First-principles data

With r²SCAN, we obtain for Hg2ZnTe3 (space group Cc) a mean atomic volume of 33 Å³/atom.
Calculations on Pb7SCl12 (space group #148) with r2SCAN+rVV10 yield a mean atomic volume of 33 Å³/atom.
Calculations on Tb2Co3Ge5 (space group #72) (no spin) with r²SCAN yield a mean atomic volume of 16 Å³/atom.
With r²SCAN, we obtain for YPdTl (space group #189) a mean atomic volume of 22 Å³/atom. As measured, it has a volume of 21.67 Å³/atom (diffraction).
Calculations on rocksalt YSb with r2SCAN+rVV10 yield a mean atomic volume of 30 Å³/atom. Experiment gives it a volume of 29.28 Å³/atom (diffraction).
Calculations on MgCrVO4 (space group #74) with HSE06 yield a mean atomic volume of 10 Å³/atom.
With r²SCAN, we obtain for V3Zn2N (space group #213) a mean atomic volume of 12 Å³/atom.
With r2SCAN+rVV10, we obtain for chalcopyrite-type ZnGeP2 a mean atomic volume of 20 Å³/atom. Experimentally, ZnGeP2 (I-42d) has a volume of 20.05 Å³/atom (diffraction).
Calculations on La2S3 (space group P21/m) with r²SCAN yield a mean atomic volume of 27 Å³/atom. Measurements on La2S3 (Pnma) find a volume of 25.78 Å³/atom (diffraction).
Calculations on ordered Mg0.75Cd0.25S (space group #31) with r²SCAN yield a mean atomic volume of 23 Å³/atom.
Calculations on Nb3Mo2 (space group I4/mmm) with r2SCAN+rVV10 yield a mean atomic volume of 17 Å³/atom.
With r2SCAN+rVV10, we obtain for Ti3NbC4 (space group #166) a mean atomic volume of 10 Å³/atom.
With r²SCAN, we obtain for NaYS2 (space group R-3m) a mean atomic volume of 23 Å³/atom. In experiments on it, the volume is 22.49 Å³/atom (302 K, diffraction).
Calculations on ordered Hf0.5Zr4.5In (space group #47) with r²SCAN yield a mean atomic volume of 23 Å³/atom.
With r2SCAN+rVV10, we obtain for Al5Se8 (space group #216) a mean atomic volume of 22 Å³/atom.
With r2SCAN+rVV10, we obtain for monoclinic BaBiO3 (space group #12) a mean atomic volume of 16 Å³/atom. When it is measured, the volume is 16.35 Å³/atom (diffraction).
With r2SCAN+U, we obtain for Mg30CdCoO32 (space group P4/mmm) a mean atomic volume of 9 Å³/atom.
Calculations on Sc2AgSi2 (space group #127) with r²SCAN yield a mean atomic volume of 18 Å³/atom.
With r²SCAN, we obtain for MnTiSe4 (space group #10) a mean atomic volume of 23 Å³/atom.
With r²SCAN, we obtain for CaBeO2 (space group P3121) a mean atomic volume of 10 Å³/atom.
Calculations on CaAl2(PO4)2F2 (space group #5) with r2SCAN+U yield a mean atomic volume of 11 Å³/atom.
With r²SCAN, we obtain for BaBe(PO4)F (space group #9) a mean atomic volume of 12 Å³/atom. Experiment gives BaBe(PO4)F (P1) a volume of 12.49 Å³/atom (diffraction).
Calculations on CdSnSbAs (space group #9) with r2SCAN+rVV10 yield a mean atomic volume of 31 Å³/atom.
With r²SCAN, we obtain for TbCo4Ga (space group #65) a mean atomic volume of 14 Å³/atom.
With r²SCAN, we obtain for K2BaSnTe4 (space group #121) a mean atomic volume of 38 Å³/atom.
Calculations on LuSc(BO3)2 (space group R-3) with r²SCAN yield a mean atomic volume of 11 Å³/atom.
Calculations on ordered Hf0.375Zr0.625N (space group #166) with r²SCAN yield a mean atomic volume of 12 Å³/atom.
Calculations on La6UO12 (space group #148) with HSE06 yield a mean atomic volume of 17 Å³/atom. In experiments on La6UO12 (R-3), the volume is 16.62 Å³/atom (diffraction).
Calculations on HfTi3N (space group #31) with r²SCAN yield a mean atomic volume of 16 Å³/atom.
With r²SCAN, we obtain for Ca4PdAu (space group #15) a mean atomic volume of 29 Å³/atom.
With r2SCAN+rVV10, we obtain for YTeSe (space group #63) a mean atomic volume of 31 Å³/atom.
Calculations on Mo2GaC MAX phase (space group P63/mmc) with r²SCAN yield a mean atomic volume of 13 Å³/atom.